Calculated properties

Compound & Space group & Case & Functional & Remark & Result & lab value \\
\hline
MgZn$_{3}$O$_{4}$ & P-43m & -4.5% uniaxial strain along [001], other dimensions held & PBEsol & - & computed VBM–CBM gap 1.31 eV & Mg0.25Zn0.75O (alloy, wurtzite, P63mc): band gap = 3.8 eV (film, 300 K, optical absorption) \\
WMo2C3 & Amm2 & - & HSE06 & - & computed VBM–CBM gap 0.00 eV & - \\
La$_{2}$NiCuC & P4/mmm & - & HSE06 & - & volume per atom 20.6 Å³/atom & - \\
gallium sesquisulfide (Ga$_{2}$S$_{3}$) & R-3c & - & HSE06 & - & computed VBM–CBM gap 1.57 eV & Ga2S3 (Cc): band gap = 3.2 eV \\
Na$_{2}$HfI$_{6}$ & R-3 & - & PBEsol & doubtful & effective mass of electrons 1.49 mₑ & - \\
In$_{2}$SnI$_{4}$ & C2/m & at 1 GPa & r2SCANh+SOC & - & volume per atom 38.1 Å³/atom & - \\
K2PbTiTe4 & P2/m & - & rev-vdW-DF2 & - & computed VBM–CBM gap 0.00 eV & - \\
CoSiN$_{2}$ & P6$_{3}$/mmc & - & MACE-MPA-0 (machine-learned potential) & without LO-TO splitting & maximum zone-center phonon frequency (no LO-TO splitting) 708 cm-1 & - \\
Cd$_{3}$ZnS$_{2}$Te$_{2}$ & Pmm2 & - & evGW0@r2SCAN & - & computed VBM–CBM gap 1.58 eV & - \\
BaCd2Sb & P4mm & - & r2SCAN+D3(BJ) & - & ΔE$_{f}$ -0.45 eV/atom & - \\
zinc blende SiGe & - & +1% biaxial strain in the (111) plane & PBEsol on HSE06 bands+SOC & - & direction-averaged μ$_{e}$ at 300 K 789.6 cm²/(V s); average electron mobility in the strained plane at 300 K 849.1 cm²/(V s); electron mobility μ$_{⊥}$ (perpendicular to the strained plane, T = 300 K) 670.4 cm²/(V s); direction-averaged hole drift mobility at 300 K 2691 cm²/(V s); hole mobility at 300 K averaged over directions in the strained plane 1139 cm²/(V s); hole mobility perpendicular to the strained plane at 300 K 5797 cm²/(V s) & - \\
HfAs$_{2}$O$_{6}$F$_{2}$ & P-3m1 & on the lattice of HfP2O6F2 & rVV10 & doubtful: two programs disagree under rVV10 & computed VBM–CBM gap 3.60 eV & - \\
Sn$_{2}$TiS$_{3}$Se$_{3}$ & P3m1 & at 0.5 GPa & r2SCAN+rVV10 & - & softest optical mode frequency at q = 0 (negative if unstable) 22.58 cm-1 & - \\
Cs2SrSe2O8 & R-3m & - & HSE06 & - & volume per atom 18.3 Å³/atom & - \\
ZrFe5O3 & P31m & - & SevenNet-0 (machine-learned potential) & - & stiffness matrix element C11 106.9 GPa; stiffness matrix element C12 160.3 GPa; stiffness matrix element C13 118.3 GPa; stiffness matrix element C33 291.9 GPa; stiffness matrix element C44 29.57 GPa & - \\
L12 Pt$_{3}$Sn & - & +1% biaxial strain in the (111) plane & r2SCAN & - & volume per atom 16.5 Å³/atom & unstrained Pt3Sn (Pm-3m): volume = 16.00 Å³/atom (diffraction) \\